LiTaIrAl (F4̄3m, no. 216), under biaxial strain of +3% in the (001) plane / GGA-PBEsol / volume 14.7 Å³/atom
IrAl₅ (Pmmm, no. 47), +2.4% (010) biaxial strain, out-of-plane dimension fixed / HISS / lowest optical phonon frequency at Γ (imaginary shown as negative) 102.2 cm-1
H₃BOF₄ (P1̄, no. 2), 3 GPa / rVV10 (remark: without LO-TO splitting) / highest-frequency Γ mode without LO–TO splitting 3152 cm-1
Rb₂HgF₅ (P4/mmm, no. 123) / HSE12 / volume 21.6 Å³/atom
ZnO (P3m1, no. 156), under biaxial strain of +2.4% in the (0001) plane / HSE06 / volume 12.3 Å³/atom; vs observed: unstrained ZnO (P63mc): volume = 11.90 Å³/atom (298 K, diffraction)
ordered CdS₀.₂₅Te₀.₇₅ (P3m1, no. 156) / r2SCAN0 / theoretical minimum direct energy gap 2.000 eV
wurtzite CdTe, uniaxial strain ε = +1% along [0001] / CHGNet 0.3.0 (machine-learned potential) / volume 36.6 Å³/atom; vs observed: unstrained CdTe (F-43m): volume = 34.01 Å³/atom (diffraction)
ordered Cd₀.₅Zn₀.₅Te (Pmm2, no. 25), under biaxial strain of -2% in the (001) plane / r²SCAN (remark: without LO-TO splitting) / highest-frequency Γ mode without LO–TO splitting 195 cm-1
Ti₂NiPtGe₂ (P4̄m2, no. 115) / LDA / ΔH_mix relative to TiPtGe (F4̄3m) and TiNiGe (F4̄3m) 21.23 meV atom⁻¹
LaAuMn₂ (R3m, no. 160) / HSE06 (remark: not the ground state) / theoretical band gap Eg 0.00 eV
BaSr3Mg2P4 (Cm) / PET-OMAD-S (machine-learned potential) / VRH shear modulus G 26.11 GPa / polycrystalline Young's modulus (Hill) 64.95 GPa / highest zone-center phonon frequency of the computed cell 314.4 cm-1 / VRH Poisson's ratio 0.244 / longitudinal sound speed in the polycrystalline material 4.688 km s⁻¹ / shear sound speed (polycrystalline) 2.728 km s⁻¹
W₂Ru (P4/mmm, no. 123) / WC / theoretical band gap Eg 0.00 eV
BaCaMg (Imma) / r²SCAN / ΔEf -0.01 eV per atom
Zr₂ZnIn (Cmmm, no. 65) / revTPSS / ΔEf -0.31 eV per atom
ordered Sn₀.₇₅Ge₀.₂₅C (Amm2, no. 38) / SOGGA11 / highest zone-center phonon frequency of the computed cell 724.4 cm-1 / ΔH_mix relative to GeC (P42/mnm) and SnC (P42/mnm) 44.42 meV atom⁻¹
ZrTiGe₂Si₂ (C2, no. 5) / PET-OMAD-S (machine-learned potential) / VRH shear modulus G 84.02 GPa / polycrystalline Young's modulus (Hill) 204.4 GPa / VRH Poisson's ratio 0.216 / longitudinal sound speed in the polycrystalline material 6.251 km s⁻¹ / shear sound speed (polycrystalline) 3.760 km s⁻¹ / θD from elastic constants 492.8 K
BeZn₂CdSe₄ (P4̄2m, no. 111) / GGA-PBEsol / direction-averaged optical dielectric constant 7.154 / zero-frequency electronic refractive index (directional average) 2.675
RuPt₃ (Pm3̄m, no. 221) / r2SCAN+rVV10 / D(E) averaged from about 0.2 eV below to about 0.2 eV above EF 1.425 states/eV per atom / avg. Fermi velocity vF 3.524 10⁵ m/s / free-carrier plasma energy averaged over all directions 7.753 eV / product of resistivity and electron mean free path, averaged over directions 4.365 10⁻¹⁶ Ω m²
SrSbBiO₆ (P312, no. 149), uniaxial strain ε = -3% along [112̄0] / GGA-PBEsol (remark: without LO-TO splitting) / highest-frequency Γ mode without LO–TO splitting 624 cm-1
ordered In₀.₂Ga₀.₈As (I4̄m2, no. 119) / r²SCAN / lowest optical phonon frequency at Γ (imaginary shown as negative) 51.79 cm-1
RuNiZnGa (F4̄3m, no. 216) / optB88-vdW / D(E) averaged from about 0.2 eV below to about 0.2 eV above EF 0.412 states/eV per atom / avg. Fermi velocity vF 5.116 10⁵ m/s
RbBa₂TaO₅ (Immm, no. 71) / r²SCAN (remark: doubtful: two programs disagree under PBEsol) / low-frequency dielectric constant 36.0
HgCd₄STe₄ (R3m, no. 160), under biaxial strain of +0.8% in the (0001) plane / r²SCAN / energy relative to the unstrained structure 0.991 meV atom⁻¹ / mean in-plane stress σ∥ (positive = tensile) 0.589 GPa
CoAlO₃ (R3̄, no. 148), at the lattice parameters of TiAlO₃ / LDA / theoretical minimum direct energy gap 0.774 eV
chalcopyrite CdSnAs₂ (I4̄2d, no. 122) / GGA-PBEsol / bulk modulus 55 GPa
LuScTe₂BrCl (Pmm2, no. 25) / SevenNet-l3i5+D3(BJ) (machine-learned potential) / volume 30.3 Å³/atom
RuSi (Pnma, no. 62), at the lattice parameters of NiSi / HSE06 / theoretical band gap Eg 0.00 eV; vs observed: unstrained RuSi (P213): band gap = 0.26 eV (electrical transport)
Ni₂CuSn (I4/mmm, no. 139), under biaxial strain of +1% in the (001) plane / r²SCAN / unit-cell edge length a 3.896 angstrom / c-axis length 6.826 angstrom / mass density 9.605 g/cc / mean NN distance 2.590 angstrom / shortest Cu–X distance (X in the first shell) 2.590 angstrom / d_max from Cu to its first coordination shell 2.755 angstrom
ordered Mo₀.₂₅W₀.₇₅O₃ (P1, no. 1) / HSE06 / shear sound speed (polycrystalline) 2.374 km s⁻¹ / θD from elastic constants 327.2 K
HgSiAsH (P3m1, no. 156) / r2SCAN+rVV10 / volume 22.5 Å³/atom
BaPd₂Sn₂ (C2/m, no. 12), uniaxial strain ε = +0.8% along [100] / HSE06 / volume 25.4 Å³/atom
SrIn₅ (P6/mmm, no. 191) / TPSS / D(E) averaged from about 0.2 eV below to about 0.2 eV above EF 0.492 states/eV per atom